Computed values

At the AM05 level, CuAu-ordered Ga2SbAs in No. 115 (+1.6% (100) biaxial strain) shows a lowest ω_opt(Γ) (< 0 if imaginary) of 62.89 1/cm.
Experiment gives ZnS (P63mc) a band gap of 3.91 eV (2H, 2 K, gap at Gamma). According to HSE06@PBE, wurtzite ZnS has a calculated bandgap energy of 3.4 eV.
According to RPBE, Hf2ScLaO7 in No. 5 has a m_e* of 0.56 m_0.
According to PBEsol, Pa3Sb4 in I-43d (-0.5% uniaxial strain along [110]) has a density of states within about 0.4 eV of the Fermi energy of 2.132 states/eV per atom, a ΔE vs. the undeformed cell of 0.224 meV per atom and a stress along the uniaxial loading direction (positive for tension) of -0.606 GPa.
At the PBEsol level, Re2Si in I4/mmm shows a calculated bandgap energy of 0.0 eV.
At the CHGNet 0.3.0 (machine-learned potential) level, AlInCu in No. 38 (+0.5% strain applied along the [100] axis) (remark: doubtful: it relaxed to a cell whose proportions differ from the given one's by over 8%) shows a ΔE vs. the undeformed cell of 0.036 meV per atom and a stress along the uniaxial loading direction (positive for tension) of 0.142 GPa.
Measurements on unstrained SnSe (Fm-3m) find a volume of 27.27 Å³/atom (diffraction). According to LDA, orthorhombic SnSe in No. 62 (-0.8% (100) biaxial strain) has an atomic volume of 25 Å3/atom.
At the r2SCAN level, V2Nb3Ta3N8 in No. 156 (-1% strain applied along the [11-20] axis) shows a density of states within about 0.4 eV of the Fermi energy of 0.101 states/eV per atom, a ΔE vs. the undeformed cell of 1.880 meV per atom and a stress along the uniaxial loading direction (positive for tension) of -5.703 GPa.
In the lab, unstrained TiSi (Pnma) shows a band gap of 0 eV (metallic, no gap). At the r2SCAN level, TiSi in No. 65 (-1.2% (100) biaxial strain) shows a calculated bandgap energy of 0.0 eV.
According to PET-OMat-S (machine-learned potential), Zn2PbBi in Pm (remark: doubtful) has a formation energy from the elements of 0.1 eV atom⁻¹.
At the PBE+D3(BJ) level, Sn2S3Se in No. 8 (+1.5% (100) biaxial strain) (remark: without LO-TO splitting) shows a highest optical phonon frequency at Γ of 308 1/cm.
According to SevenNet-0 (machine-learned potential), an atomically thin sheet of CdI2 (+1.5% in-plane biaxial strain) has a ΔE vs. the undeformed cell of 2.143 meV per atom and an average in-plane stress (tensile positive) of 0.407 N/m.
According to Stillinger-Weber (force field), Hg2SeTe in No. 115 has an atomic volume of 31 Å3/atom.
According to PBE+D3(BJ), WMoS4 in No. 187 (+0.5% (0001) biaxial strain) has a lattice parameter along the a axis of 3.168 Å, a lattice constant c of 12.10 Å, a mass density of 6.446 g/cm³, a nearest-neighbor distance averaged over all atoms of 2.407 Å, a shortest W–neighbor distance in the first coordination shell of 2.410 Å and a d_max from W to its first coordination shell of 2.410 Å.
Experiment gives AlAs (cubic, F-43m) a band gap of 2.16 eV (indirect). According to HSE06, WZ AlAs has a calculated bandgap energy of 2.5 eV.
At the PBEsol level, Cu2GaAlO4 in P-3m1 (+1% biaxial strain in the (0001) plane) shows a lattice parameter along the a axis of 2.941 Å, a lattice constant c of 11.32 Å, a mass density of 5.635 g/cm³, a nearest-neighbor distance averaged over all atoms of 1.877 Å, a shortest Al–neighbor distance in the first coordination shell of 1.941 Å and a d_max from Al to its first coordination shell of 1.941 Å.
According to PBEsol, SnCSi2O8 in No. 5 (-0.75% (001) biaxial strain) has a m_e* of 0.67 m_0.
According to PBEsol, ZnGaInO4 in No. 160 (-1% strain applied along the [11-20] axis) has a ΔE vs. the undeformed cell of 0.592 meV per atom and a stress along the uniaxial loading direction (positive for tension) of -1.612 GPa.
Measurements on ZnIn2Te4 (I-4) find a band gap of 1.4 eV (roughly, a direct gap, at an unstated temperature, by optical absorption). At the PBE+D3(BJ) level, ZnIn2Te4 in I-4 shows a calculated bandgap energy of 0.9 eV.
According to PBEsol, MgSr in No. 221 has an atomic volume of 35 Å3/atom.
As measured, unstrained TaBiO4 (Pnna) has a volume of 13.72 Å³/atom (diffraction). According to PBEsol, TaBiO4 in No. 141 (-3% strain applied along the [001] axis) has an atomic volume of 15 Å3/atom.
At the PBEsol level, Sn3Ge3N8 in No. 166 (+2.25% (0001) biaxial strain) shows a m_e* of 0.10 m_0.
At the r2SCAN level, CoPt2RuSi4 in Pm (at 6 GPa) shows a d_max from Si to its first coordination shell of 2.836 Å and a ΔV/V of -2.725 %.
According to PBE, Sn2PbCaO6 in No. 38 (pressure: 8 GPa) has a d_max from Pb to its first coordination shell of 2.694 Å and a ΔV/V of -5.428 %.